{"compound": "Zn4CdSe5", "space_group": "I-4m2, tetragonal", "system": "lattice fixed to that of MgZn4Se5", "method": "PBEsol", "remark": "without LO-TO splitting", "ω_max(Γ) [1/cm]": 238}
{"compound": "cubic Hf3N4", "space_group": "I-43d", "measured": "volume 10.75 Å³/atom (diffraction)", "method": "PBEsol", "cell volume per atom [Å^3/atom]": 10.5}
{"compound": "Al2InN2P", "space_group": "Cm, monoclinic", "method": "HSE12s", "electronic DOS in a window of about ±0.4 eV centered on the Fermi energy [states/eV per atom]": 0.041}
{"compound": "Sb2Ga2PAs3", "space_group": "Pmm2, orthorhombic", "method": "LDA", "min. optical phonon freq. at Γ (imag. as negative) [1/cm]": -73.53}
{"compound": "Rb2KCsTe2", "space_group": "P-3m1, trigonal", "method": "PET-OMAD-S+D3(BJ) (machine-learned potential)", "K_0 [GPa]": 18}
{"compound": "Be2ZnCd3Te6", "space_group": "P1", "method": "HSE06", "cell volume per atom [Å^3/atom]": 29.3}
{"compound": "KCsSe", "space_group": "P4/nmm, tetragonal", "method": "DSH", "calculated minimum direct band gap [eV]": 3.945}
{"compound": "HgAgSr2", "space_group": "Amm2, orthorhombic", "method": "HSE06", "formation energy [eV/atom]": -0.40}
{"compound": "ZnCdMgO3", "space_group": "P-3m1, trigonal", "method": "r2SCAN", "min. optical phonon freq. at Γ (imag. as negative) [1/cm]": 60.02}
{"compound": "Zn2KBO3Cl2", "space_group": "R32, rhombohedral", "method": "r²SCAN+D3(BJ)-ATM", "min. optical phonon freq. at Γ (imag. as negative) [1/cm]": 40.70, "average high-frequency dielectric constant": 2.413, "direction-averaged n(0)": 1.554, "optical anisotropy Δn (n_e − n_o)": -0.004}
{"compound": "CaAg4As2", "space_group": "R-3m, rhombohedral", "system": "lattice fixed to that of Ag4CaSb2", "method": "HSE06", "calculated band-gap energy [eV]": 0.00}
{"compound": "monoclinic BiBa2SbO6", "system": "+2% [100] uniaxial strain", "method": "r²SCAN+D3(BJ)-ATM+SOC", "calculated minimum direct band gap [eV]": 3.018}
{"compound": "Zn4NiSc", "space_group": "P-6m2, hexagonal", "method": "r2SCAN", "phonon-limited basal-plane resistivity at 300 K [μΩ cm]": 45.48, "300 K lattice-scattering resistivity along c [μΩ cm]": 23.40, "dimensionless electron–phonon coupling λ_el-ph": 0.643, "conduction-electron mean free path at 300 K [nm]": 4.921}
{"compound": "Al4InP3As2", "space_group": "R3m, rhombohedral", "system": "under 1.5 GPa pressure", "method": "LDA", "calculated band-gap energy [eV]": 1.04}
{"compound": "YLiS2", "space_group": "P-3m1, trigonal", "method": "HSE06", "calculated band-gap energy [eV]": 2.90}
{"compound": "Hg2Cd2S3Se", "space_group": "Pmm2, orthorhombic", "method": "HSE06", "calculated minimum direct band gap [eV]": 1.034}